When Cu3PSe4 (Pmn21) is measured, the optical gap is 1.4 eV (at room temperature, by diffuse reflectance, on a powder). We ran rSCAN on Cu3PSe4 (P-43m, #215) and found that its calculated bandgap energy is 0.00 eV. When YAgS2 (P2/m, #10) is calculated with DFT (LDA), the calculated bandgap energy is 1.75 eV. When Zr4CN3 (Amm2, #38) is calculated with hybrid DFT (HSE06), the calculated bandgap energy is 0.00 eV. We ran DFT (r2SCAN) on Ca4O3F2 (C2/m, #12) and found that its calculated bandgap energy is 4.68 eV. We ran hybrid DFT (HSE06) on Ba2MgS2I2 (I4/mmm) and found that its calculated bandgap energy is 3.22 eV. When Sr2OIBr (Ima2, #46) is calculated with TASK, the calculated bandgap energy is 5.62 eV. We ran hybrid DFT (HSE06) on Nb2Ti2CN2 (Imm2, #44) and found that its calculated bandgap energy is 0.00 eV. When B3N2As (P3m1, #156) (at a pressure of 8 GPa) is calculated with rev-vdW-DF2, the calculated bandgap energy is 0.00 eV.